First-principles data

With SevenNet-l3i5 (machine-learned potential), we obtain for NiTi2 intermetallic [#225] (remark: without LO-TO splitting) a highest phonon wavenumber at q = 0 (without LO–TO splitting) of 207 cm⁻¹. Calculations on HfNbN2 (hafnium niobium nitride) [#187] (+2% uniaxial strain along [11-20], other dimensions held) with PBEsol (remark: without LO-TO splitting) yield a highest phonon wavenumber at q = 0 (without LO–TO splitting) of 633 cm⁻¹. With PET-OMat-S (machine-learned potential), we obtain for α-Bi (-1.5% biaxial strain in the (0001) plane, other dimensions held) (remark: without LO-TO splitting) a highest phonon wavenumber at q = 0 (without LO–TO splitting) of 107 cm⁻¹. Experimentally, unstrained Bi (A7, R-3m) has a highest zone-centre phonon of 2.9 THz (A1g mode, pump-probe coherent phonon). Calculations on Co4B3 (cobalt boride) [#15] with SevenNet-0 (machine-learned potential) (remark: without LO-TO splitting) yield a highest phonon wavenumber at q = 0 (without LO–TO splitting) of 712 cm⁻¹. With LDA, we obtain for TiMoN2 [Pmm2] (remark: without LO-TO splitting) a highest phonon wavenumber at q = 0 (without LO–TO splitting) of 645 cm⁻¹. Calculations on GaAl2B2As5 [#44] with r²SCAN (remark: without LO-TO splitting) yield a highest phonon wavenumber at q = 0 (without LO–TO splitting) of 614 cm⁻¹. Calculations on 1T-SnSSe with PBE+D3(BJ) (remark: without LO-TO splitting) yield a highest phonon wavenumber at q = 0 (without LO–TO splitting) of 307 cm⁻¹. Calculations on ordered Sn0.125Si0.875C [#160] with PBEsol (remark: without LO-TO splitting) yield a highest phonon wavenumber at q = 0 (without LO–TO splitting) of 942 cm⁻¹. With PBE, we obtain for SnSi2Ge3 [#44] (+1.2% biaxial strain in the (001) plane) (remark: without LO-TO splitting) a highest phonon wavenumber at q = 0 (without LO–TO splitting) of 378 cm⁻¹. With PET-MAD-S 1.6 (machine-learned potential), we obtain for half-Heusler TiPtGe [#216] (+1% biaxial strain in the (111) plane) (remark: without LO-TO splitting) a highest phonon wavenumber at q = 0 (without LO–TO splitting) of 249 cm⁻¹. Calculations on trigonal Se [#154] with PBE+D3(BJ) (remark: without LO-TO splitting) yield a highest phonon wavenumber at q = 0 (without LO–TO splitting) of 203 cm⁻¹. Measurements on it find a highest zone-centre phonon of 237 cm⁻¹ (Raman-active A1 mode). With PBEsol, we obtain for rock-salt YAs [Fm-3m] (-1.5% uniaxial strain along [001]) (remark: without LO-TO splitting) a highest phonon wavenumber at q = 0 (without LO–TO splitting) of 210 cm⁻¹. With LDA, we obtain for B1 PbSe (remark: without LO-TO splitting) a highest phonon wavenumber at q = 0 (without LO–TO splitting) of 65 cm⁻¹. When it is measured, the zone-centre TO phonon is 44 cm⁻¹ (300 K). Calculations on 3R-YCuO2 with PBE (remark: without LO-TO splitting) yield a highest phonon wavenumber at q = 0 (without LO–TO splitting) of 651 cm⁻¹. With PBE, we obtain for CoNiTe2 (cobalt nickel telluride) [#164] (+2% uniaxial strain along [0001], other dimensions held) (remark: without LO-TO splitting) a highest phonon wavenumber at q = 0 (without LO–TO splitting) of 182 cm⁻¹. With r²SCAN, we obtain for D03 Fe3Al (on the lattice of Fe3Ga) (remark: without LO-TO splitting) a highest phonon wavenumber at q = 0 (without LO–TO splitting) of 353 cm⁻¹. With PBE, we obtain for PtAuSn2 [P-3m1] (remark: without LO-TO splitting) a highest phonon wavenumber at q = 0 (without LO–TO splitting) of 165 cm⁻¹. Calculations on tiemannite (HgSe) (+2.4% biaxial strain in the (111) plane, other dimensions held) with PET-MAD-S 1.6 (machine-learned potential) (remark: without LO-TO splitting) yield a highest phonon wavenumber at q = 0 (without LO–TO splitting) of 99 cm⁻¹. Measurements on unstrained HgSe (F-43m) find a highest zone-centre phonon of 132 cm⁻¹ (far-infrared reflectivity). With PET-OMAD-S (machine-learned potential), we obtain for SnHg4SeTe4 [#160] (remark: without LO-TO splitting) a highest phonon wavenumber at q = 0 (without LO–TO splitting) of 140 cm⁻¹. Calculations on L21 LaCu2In (-3% uniaxial strain along [111]) with WC (remark: without LO-TO splitting) yield a highest phonon wavenumber at q = 0 (without LO–TO splitting) of 172 cm⁻¹. With MACE-MPA-0 (machine-learned potential), we obtain for Sr2HfPbO6 [Amm2] (remark: without LO-TO splitting) a highest phonon wavenumber at q = 0 (without LO–TO splitting) of 699 cm⁻¹. Calculations on ordered GaTe0.25Se0.5S0.25 [#156] with SevenNet-l3i5+D3(BJ) (machine-learned potential) (remark: without LO-TO splitting) yield a highest phonon wavenumber at q = 0 (without LO–TO splitting) of 286 cm⁻¹. Calculations on K2InCoF6 (potassium indium cobalt fluoride) [#225] with PET-OMat-S (machine-learned potential) (remark: without LO-TO splitting) yield a highest phonon wavenumber at q = 0 (without LO–TO splitting) of 413 cm⁻¹. Calculations on HgAu2N (mercury gold nitride) [#123] with LDA (remark: doubtful: it relaxed to a cell whose proportions differ from the given one's by over 8%; without LO-TO splitting) yield a highest phonon wavenumber at q = 0 (without LO–TO splitting) of 493 cm⁻¹.